First-principles data

DFT (r2SCAN) predicts that SrP2TeO8 (space group P21/c) has a ⟨V_Bader⟩(Sr) of 16.5 Å3, a ⟨V_Bader⟩(P) of 2.8 Å3, a ⟨V_Bader⟩(Te) of 15.8 Å3 and a ⟨V_Bader⟩(O) of 15.1 Å3.

DFT (r2SCAN) gives Ti3Se4 (space group C2/m) a Fermi-level density of states of 0.40 per eV per atom.

DFT (r2SCAN) gives Sn3Ir2La4Ge2 (space group C2/m) a ⟨V_Bader⟩(La) of 24.3 Å3, a ⟨V_Bader⟩(Ir) of 23.3 Å3, a ⟨V_Bader⟩(Sn) of 32.9 Å3 and a ⟨V_Bader⟩(Ge) of 20.2 Å3.

r2SCAN+rVV10 predicts that Tl2Te (space group C2/c) has a mean atomic volume of 33.1 Å^3/atom. Measurements on it find a volume of 32.68 Å³/atom (293 K, diffraction).

r2SCAN+rVV10 gives C20H24 (space group R-3) a mean atomic volume of 8.7 Å^3/atom. In the lab, it shows a volume of 9.35 Å³/atom (90 K, diffraction).

DFT (r2SCAN) predicts that PdNb8Ge2Sb4 (space group I-42m) has a K_0 of 160 GPa.

r2SCAN+rVV10 gives Cs3Y2PaSe6 (space group C2/m) a calculated E_gap of 0.00 eV.

r2SCAN+rVV10 predicts that PuNp2Rb2Se6 (space group C2/m) has a net magnetization of 0.00 Bohr magnetons per atom.